RuTiBa2O6 [Amm2] by DFT-PBE -> cell volume per atom 13 Å³/atom
Mn6O7F5 [Cm] by DFT-r2SCAN -> largest local spin magnetic moment μ_spin 3.810 μB
ZnMnSe2 [P-6m2] by DFT (LDA) -> net magnetic moment μ 1.2 μ_B/atom
Sn5C3 [P-43m] by DFT-PBE -> lowest q = 0 optical phonon frequency ν_opt (minus sign if imaginary) 74.76 cm⁻¹
SnPbO2, isolated sheet by PET-MAD-S 1.6 (machine-learned potential) -> lowest q = 0 optical phonon frequency ν_opt (minus sign if imaginary) 96.88 cm⁻¹
Ge2SbBiTe5 [P3m1] by rev-vdW-DF2 -> cell volume per atom 31 Å³/atom
AlGa3As4 [P3m1] by DFT (LDA) (remark: doubtful: the result may owe much to the strain of another method's geometry) -> calculated direct gap Eg,dir 0.435 eV [experiment: Ga0.75Al0.25As (alloy, F-43m): band gap 1.81 eV (film, 300 K, direct, reflectivity)]
2H-WS2, (0001) in-plane biaxial strain of +3%, no out-of-plane cell relaxation by rVV10 -> lowest q = 0 optical phonon frequency ν_opt (minus sign if imaginary) 20.74 cm⁻¹
NbTi3O8 [Immm], constrained to the Ti3VO8 lattice by DFT-PBE -> calculated band gap 0.0 eV
TaScBa2O6 [P4/mmm] by TPSS (remark: doubtful) -> electron effective mass 0.45 m₀
TaZr5C4 [P3m1], external pressure of 3 GPa by PW91 -> cell volume per atom 15 Å³/atom
TaScO4 [P-4m2] by DFT-r2SCAN (remark: doubtful: it includes the strain energy of another functional's geometry) -> ΔEf -3.4 eV per atom
Zn4MgS3Se2 [R3m], +1.2% uniaxial strain parallel to [1-100] by AM05 -> reciprocal of the direction-averaged inverse hole effective mass 0.399 m₀, E_strain 0.701 meV/atom, uniaxial stress (+ tensile, − compressive) 0.881 GPa
NbTaK2O6 [P4/mmm], shear strain of +2.4% between the [100] and [001] directions by DFT-PBEsol (remark: doubtful) -> electron effective mass 0.39 m₀
Nb2Ta2C2TeS [Pmm2], +1% uniaxial strain parallel to [010] by SCAN -> density of electronic states g(E) within roughly 0.2 eV on either side of the Fermi level 0.307 states/eV per atom
AlGaO3 [R32], shear strain of +4.5% between the [11-20] and [1-100] directions by PET-OMat-S (machine-learned potential) -> E_strain 7.265 meV/atom, shear stress 5.457 GPa
HgSbO2 [R-3m] by DFT-PBEsol (remark: doubtful: it relaxed to a cell whose proportions differ from the given one's by over 8%) -> K0 32 GPa
gamma-Li3PO4 by mBJ -> electron effective mass 0.74 m₀
Ni3Rb2S4 [Fmmm] by DFT-PBEsol (remark: doubtful) -> static dielectric constant κ 10
HfSb [Pm-3m] by DFT-r2SCAN -> density of electronic states g(E) within roughly 0.2 eV on either side of the Fermi level 0.996 states/eV per atom, Fermi-surface average of vF 4.908 10⁵ m/s
InP by GW (G₀W₀@PBE) -> calculated band gap 1.0 eV [experiment: band gap 1.34 eV (zinc blende, 300 K)]
Ni, +1.6% uniaxial strain parallel to [001] by DFT-PBE -> density of electronic states g(E) within roughly 0.2 eV on either side of the Fermi level 1.557 states/eV per atom, Fermi-surface average of vF 2.993 10⁵ m/s, spin polarization near EF -78.50 %, largest local spin magnetic moment μ_spin 0.641 μB [experiment: unstrained Ni (Fm-3m): ordered moment 0.6 μB (for Ni, reduced to saturation at 0 K)]
FeLiAs2O7 [C2] by DFT-PBEsol -> largest local spin magnetic moment μ_spin 3.976 μB [experiment: ordered moment 4.28 μB (for Fe, incommensurate spiral structure, neutron powder diffraction)]
Al8NAs4Sb3 [P3m1] by DFT-PBEsol -> density of electronic states g(E) within roughly 0.4 eV on either side of the Fermi level 0.087 states/eV per atom